{"formula": "Ag2GeS3", "sg": "Cmc21", "case": "ε_biax = +0.8% in the (100) plane", "xc": "SevenNet-l3i5 (machine-learned potential)", "volume [Å³/atom]": 23, "experiment": "unstrained Ag2GeS3 (Cmc21): volume = 22.06 Å³/atom (diffraction)"}